## HoVO4 (I41/a)
DFT (PBEsol) results
bulk modulus K: 161 GPa
experiment: bulk modulus 160 GPa (powder, high-pressure XRD in argon)

## monoclinic MnAg2CO2F6 (C2/m), (20-1) surface plane
r2SCAN meta-GGA results
E_surf: 0.23 J m-2

## cubic Sc2CdO4 (Fd-3m)
r2SCAN meta-GGA results
net magnetization: 0.00 Bohr magnetons per atom

## MgMoO4 (F-43m)
HSE06 hybrid DFT results
calculated minimum direct energy gap: 6.14 eV
experiment: MgMoO4 (C2/m): band gap 4.97 eV (single crystal, optical absorption edge)

## trigonal WPtCl6 (P-3)
r²SCAN+rVV10 results
calculated band gap Eg: 0.00 eV

## monoclinic CuFeAsI (P2_1)
r²SCAN+rVV10 results
D_calc: 6.49 g/cm3
formation energy with respect to competing phases: 100 meV per atom
cohesive energy: 3.49 eV per atom
N(EF): 0.23 per eV per atom

## tetragonal CuCoFe2 (P4/mmm), (102) surface plane
r2SCAN meta-GGA results
workfunction: 4.74 eV

## trigonal FeCuTeS (P3m1)
r2SCAN meta-GGA results
volume: 21.8 Å³/atom

## Y2GeTe4 (Cm)
r²SCAN+rVV10 results
ΔHf: -1.20 eV per atom

## orthorhombic PrH3 (Pnnm), (011) surface plane
r2SCAN meta-GGA results
remark: 4f levels left out
E_vac − E_VBM: 5.09 eV

## tetragonal Al3ZnPd3Co2 (I4mm)
r2SCAN meta-GGA results
D_calc: 8.04 g/cm3
formation energy with respect to competing phases: 70 meV per atom
cohesive energy: 4.37 eV per atom
N(EF): 0.50 per eV per atom

## tetragonal TaCo2O6 (P4_2/mnm)
r2SCAN meta-GGA results
ΔHf: -1.87 eV per atom

## hexagonal Pd3Co3GeSi2 (P-62m)
r2SCAN meta-GGA results
net magnetization: 0.00 Bohr magnetons per atom

## monoclinic ZrGa2AgO6 (Pc)
r2SCAN meta-GGA results
volume: 11.4 Å³/atom

## tetragonal Cd2MgTeSe2 (I-4m2), light: lamp, lifetime: 1, gap: HSE06, bands: semilocal
a photovoltaic cell's simulation (drift-diffusion, with HSE06's gap and AMSET on r²SCAN's bands) results
power conversion efficiency under lamp illumination: 26.7 %
open-circuit photovoltage under lamp light: 0.76 V
Jsc/Pin under the lamp: 462 mA/W
J–V curve fill factor under lamp irradiation: 77 %

## BiB4N4 (R-3m)
r²SCAN+rVV10 results
volume: 13.9 Å³/atom